hexagonal intermetallic Sc3Au2Zn3 (space group P-62m, no. 189)
functional: r²SCAN
volume: 18.8 Å³/atom

monoclinic intermetallic Mg2PdAuAl (space group C2/c, no. 15)
functional: r²SCAN
volume: 18.0 Å³/atom

cubic barium ruthenium gallium oxide (Ba2RuGaO6) (space group Fm-3m, no. 225)
functional: r²SCAN
remark: not the ground state; without LO-TO splitting
highest zone-center phonon: 730 cm-1

cubic intermetallic CdRh2Sn (space group Fm-3m, no. 225)
functional: HSE06
formation energy: -0.55 eV/atom

orthorhombic silver aluminum sulfide (AgAlS2) (space group Pna2_1, no. 33), 2 GPa
functional: mTASK
theoretical band gap: 4.16 eV
experimental value: AgAlS2 (I-42d) at ambient pressure: band gap = 3.13 eV (single crystal, room-temperature gap)

rhombohedral strontium nitride fluoride (Sr2NF) (space group R-3m, no. 166)
functional: BLYP
formation energy: -2.24 eV/atom

tetragonal yttrium iron zinc carbide (Y2FeZnC) (space group P4/mmm, no. 123), uniaxially strained by +2.4% along [110]
functional: HSE12s
remark: without LO-TO splitting
highest zone-center phonon: 703 cm-1

PdPtSi2 (space group Pmn21)
functional: vdW-DF-cx
density of states within about 0.2 eV of the Fermi level: 0.270 states/eV per atom

zincblende boron phosphide (space group F-43m, no. 216), -1% (110) biaxial strain
functional: BLYP
volume: 12.0 Å³/atom
experimental value: unstrained BP (F-43m): volume = 11.77 Å³/atom (diffraction)

Ga3N2As (space group P3m1), +2% biaxial strain in the (10-10) plane
functional: HSEsol
remark: doubtful
energy relative to the unstrained cell: 9.616 meV/atom

tetragonal scandium gallium nitride (Sc2GaN3) (space group I4/mmm, no. 139), +1% (001) biaxial strain
functional: HLE16
theoretical band gap: 0.82 eV

cubic ordered Mg0.75Hg0.25O (space group P-43m, no. 215)
functional: SevenNet-0 (machine-learned potential)
shear modulus (Hill average): 34.41 GPa
Young's modulus (Hill average): 93.19 GPa
elastic constant C11: 132.6 GPa
elastic constant C12: 93.49 GPa
elastic constant C44: 50.22 GPa
Poisson's ratio (Hill average): 0.354

SrMgSe2 (space group R3m), on the lattice of CaMgSe2
functional: HSE06
theoretical band gap: 2.97 eV

hexagonal intermetallic CuIn (space group P6_3/mmc, no. 194)
functional: MACE-MPA-0 (machine-learned potential)
volume: 19.4 Å³/atom

AgMnO2 (space group C2/m), -2% biaxial strain in the (100) plane
functional: PET-OMat-S (machine-learned potential)
remark: not the ground state
lowest optical phonon at the zone centre (negative if imaginary): 81.61 cm⁻¹

trigonal HfSSe (space group P3m1, no. 156), 1.5 GPa
functional: rVV10
volume: 23.3 Å³/atom